Computed values

In experiments on unstrained LaAlO3 (Pm-3m), the volume is 11.11 Å³/atom (diffraction). Within DFT (PBEsol), cubic perovskite lanthanum aluminium oxide (-1% biaxial strain in the (111) plane) is found to have an average volume per atom of 10.6 A^3/atom.
Ga4SeS3 [P3m1] (+0.5% biaxial strain in the (0001) plane) was studied in HSE06@PBE, where its computed lowest direct bandgap equals 2.106 eV.